Simulation summary

G0W0 with spin-orbit coupling predicts that Bi₂TiO₅ (Cmc2₁) has a calculated band gap of 3.86 eV.

HSE06 hybrid DFT gives 2H-copper aluminum dioxide an energy of formation of -2.19 eV per atom.

RPBE predicts that the (101̄0) surface of Zr₅CuSb₃ (P6₃/mcm) has an adsorption energy of CO by RPBE of -1.928 eV.

r2SCAN+rVV10 gives orthorhombic polyethylene (polymethylene) a volume of 7.0 Å³ per atom.

r2SCAN+U ΔSCF, scaled to measurement predicts that YScSi2O7 (C2) has an estimated energy of Ce³⁺'s lowest 4f-5d absorption of 3.47 eV.

r2SCAN+rVV10 predicts that the (0001) surface of Hg₄Se₃S (P3₂21) has a surface energy of 0.41 J/m².

r2SCAN meta-GGA predicts that the (101̄) surface of Ag₂SiSe₃ (P2₁/c) has a surface energy of 0.25 J/m².

HSE06 hybrid DFT gives MgHg₂S₃ (Imm2) a calculated band gap of 1.54 eV.

RPBE gives the (011̄1) surface of PdAuSn₂ (P3̄m1) a surface energy of 0.61 J/m².

the study of doping limits (r2SCAN, against HSE06's band edges) gives TiNbSbO₆ (Cc) a p-type doping limit above the valence-band top of 1.74 eV.

r2SCAN meta-GGA gives TaMn₂ Laves phase (non-spin-polarized) a volume of 12.8 Å³ per atom. In experiments on TaMn2 (P63/mmc), the volume is 13.26 Å³/atom (diffraction).

HSE06 with spin-orbit coupling where it matters, averaged at 300 K, over all directions gives Hg₃TeS₂ (C2) (carriers: holes) a mean hole mass in HSE06 of 0.66 mₑ.